## Ca2In2I5Cl [Amm2]
r2SCAN results
atomic volume: 38 Å³ per atom

## NiAg<sub>5</sub> [Cmmm, no. 65]
HSEsol results
atomic volume: 16 Å³ per atom

## LiZrPdIn [F-43m, no. 216]
PBEsol results
atomic volume: 17 Å³ per atom

## La2Sb [P4/nmm]
r2SCAN results
atomic volume: 33 Å³ per atom
observed: La2Sb (I4/mmm): volume = 32.32 Å³/atom (diffraction)